Task: estimate the AM05 result for BaSrCrTaO6 (F-43m) (at a pressure of 4 GPa) (remark: not the ground state).
Answer: magnetic moment per atom 0.30 μB per atom

Task: estimate the LDA result for Co3Cu (I4/mmm).
Answer: magnetic moment per atom 1.22 μB per atom

Q: What does HISS give for FePt5 (Cmmm)?
A: The magnetic moment per atom is 1.02 μB per atom.

Task: estimate the r²SCAN+SOC result for MgRuAl (Pmmm).
Answer: magnetic moment per atom 0.11 μB per atom

Task: estimate the r²SCAN50 result for Rb2NiO2 (I4/mmm).
Answer: magnetic moment per atom 0.40 μB per atom

Task: estimate the HSE06 result for full-Heusler MnCo2Ge.
Answer: magnetic moment per atom 1.38 μB per atom
Experimentally, it has a saturation moment per atom of 1.272 μB (polycrystal, saturation magnetisation from M-H loops at 5 K).

Task: estimate the HSE03 result for Ba2VO4 (I4/mmm).
Answer: magnetic moment per atom 0.14 μB per atom

Task: estimate the HSE03 result for NbCo2Ga (I4/mmm).
Answer: magnetic moment per atom 0.54 μB per atom
As measured, NbCo2Ga (Fm-3m) has a saturation moment per atom of 0.4525 μB (5 K, SQUID magnetometry).

Task: estimate the PBEsol+U result for SrCrF6 (P312).
Answer: magnetic moment per atom 0.25 μB per atom

Task: estimate the r²SCAN+rVV10 result for TaNbCo10 (C2/m).
Answer: magnetic moment per atom 1.07 μB per atom

Task: estimate the r2SCAN result for L10 NiPt (P4/mmm).
Answer: magnetic moment per atom 0.65 μB per atom
In the lab, NiPt (disordered, Fm-3m) shows a saturation moment per atom of 0.25 μB (disordered, vibrating sample magnetometer).

Task: estimate the BEEF-vdW result for CoRuAg (I4mm).
Answer: magnetic moment per atom 0.44 μB per atom

Q: What does r2SCAN give for EuOH (R-3m) (-4.5% equibiaxial strain in (0001))?
A: The magnetic moment per atom is 2.00 μB per atom.

Task: estimate the PBEsol result for delafossite cuprous ferrite (remark: doubtful: it relaxed to a cell whose proportions differ from the given one's by over 8%).
Answer: magnetic moment per atom 0.25 μB per atom
As measured, it has a saturation moment per atom of 1.25 μB (delafossite, rhombohedral, powder, in a saturating field, 8 K, pulsed-field magnetization).

Task: estimate the vdW-DF-C09 result for manganese diboride (Cmmm) (remark: not the ground state).
Answer: magnetic moment per atom 0.64 μB per atom
In the lab, MnB2 (AlB2 type, P6/mmm) shows a saturation moment per atom of 0.0833 μB (bulk magnetic measurements).

Task: estimate the SCAN result for Ni7Al (I4/mmm).
Answer: magnetic moment per atom 0.48 μB per atom